When Ba3ScMn2O9 in P-3m1 is calculated with r2SCAN (remark: not the ground state), the D_calc is 6.170 g/cm3, the average distance from each atom to its closest neighbor is 2.100 Å, the length of lattice vector a is 5.645 Å, the c is 6.933 Å and the average of the 6 shortest interatomic distances from the Mn site is 1.940 Å. We ran PBEsol on RuTiTaO6 in P42nm (-0.5% biaxial strain in the (001) plane) and found that its theoretical band gap is 0.00 eV. We ran PBEsol on Cr3NbHf2N6 in P3m1 (at 5 GPa) and found that its electronic DOS in a window of about ±0.4 eV centered on the Fermi energy is 0.414 states/eV per atom, its electron spin polarization in an energy window around E_F is 16.75 % and its maximum local spin moment is 2.351 μB. We ran PBEsol on CaSeO3 in P21/c and found that its effective mass of electrons is 1.20 m_0. We ran HSE06 on CaAl2Te4 in I422 and found that its length of lattice vector a is 8.141 Å, its c is 6.674 Å, its D_calc is 4.538 g/cm3 and its average distance from each atom to its closest neighbor is 2.741 Å. We ran r2SCAN on Zn2PbSe4 in I-4 (on the lattice of Zn2SnSe4) and found that its average distance from each atom to its closest neighbor is 2.481 Å and its average of the 4 shortest interatomic distances from the Pb site is 2.644 Å. We ran HSE06 on Co3GaC in Pm-3m and found that its incompressibility is 266 GPa. When Y2Ni4In3 in P-3m1 is calculated with HSEsol, the theoretical band gap is 0.00 eV. When CaMgOS in P63mc is calculated with PBEsol, the effective mass of electrons is 0.33 m_0. We ran PET-OMat-S (machine-learned potential) on IrCo4 in C2/m (-0.8% uniaxial strain along [100]) and found that its energy difference ΔE with respect to the unstrained lattice is 0.695 meV atom⁻¹ and its axial stress under uniaxial loading (tensile positive) is -2.387 GPa. When MgSc2Se2Te2 in C2 is calculated with PBEsol, the incompressibility is 20 GPa. We ran MACE-MPA-0 (machine-learned potential) on KRuAlH6 in P312 and found that its G_Hill is 18.60 GPa, its modulus of elasticity (Hill average) is 49.21 GPa, its elastic constant C11 is 144.2 GPa, its elastic constant C12 is 55.18 GPa, its elastic constant C13 is 24.44 GPa and its elastic constant C33 is 34.71 GPa. When Fe13Ge3 in Pm-3m (+3% uniaxial strain along [111]) is calculated with PET-OMat-S (machine-learned potential), the energy difference ΔE with respect to the unstrained lattice is 7.585 meV atom⁻¹ and the axial stress under uniaxial loading (tensile positive) is 6.518 GPa. We ran GFN1-xTB (tight binding) on Ir8Ni in I4/mmm (+1.5% uniaxial strain along [100], other dimensions held) and found that its energy difference ΔE with respect to the unstrained lattice is 3.086 meV atom⁻¹ and its axial stress under uniaxial loading (tensile positive) is 3.905 GPa. We ran WC on AuInSTe in R3m and found that its theoretical band gap is 0.00 eV. Experiment gives unstrained KNbO3 (Amm2) a refractive index of 2.2 (single crystal, at 633 nm). We ran DD-PBE0 on cubic perovskite potassium niobate (+2% uniaxial strain along [001]) and found that its onset of the high-absorption region (α ≥ 10/μm) is 3.509 eV, its R(589 nm) is 17.04 %, its real part of the complex refractive index at 589 nm is 2.406, its extinction coefficient at 589 nm is 0.000, its real part of the complex refractive index at 193 nm is 1.381 and its extinction coefficient at 193 nm is 1.880. When CuAs2O6 in P-1 (on the lattice of CuV2O6) is calculated with PBEsol, the maximum local spin moment is 0.603 μB. We ran LDA on CsInCl3 in Pm-3m and found that its electronic DOS in a window of about ±0.2 eV centered on the Fermi energy is 0.174 states/eV per atom. We ran PBEsol on ZrTa2Mo2C5 in C2/m (+3% biaxial strain in the (100) plane) and found that its electronic DOS in a window of about ±0.2 eV centered on the Fermi energy is 0.252 states/eV per atom, its energy difference ΔE with respect to the unstrained lattice is 34.01 meV atom⁻¹ and its direction-averaged in-plane stress σ_ip (positive for tension) is 15.94 GPa. We ran r2SCAN on Ca3LaPd4 in P4/mmm and found that its volume per atom is 22.4 Å³/atom. When unstrained AgGaO2 (Pna21) is measured, the volume is 13.59 Å³/atom (293 K, diffraction). We ran WC on α-silver gallium oxide in R-3m (-0.8% uniaxial strain along [0001]) and found that its volume per atom is 12.1 Å³/atom. When Li4Nb4SO7 in Cm (+1.5% biaxial strain in the (001) plane) is calculated with PBEsol, the effective mass of electrons is 2.55 m_0. We ran LDA on PdIn2Br4Cl2 in I4/mmm (remark: doubtful: it includes the strain energy of another functional's geometry) and found that its E_form is -0.74 eV/atom. In the lab, unstrained CuAlO2 (R-3m) shows a volume of 10.04 Å³/atom (diffraction). When delafossite CuAlO2 in R-3m (+3% uniaxial strain along [1-100]) is calculated with HSE06 (remark: doubtful: the result may have an error that comes from the set-up or the analysis), the volume per atom is 10.2 Å³/atom.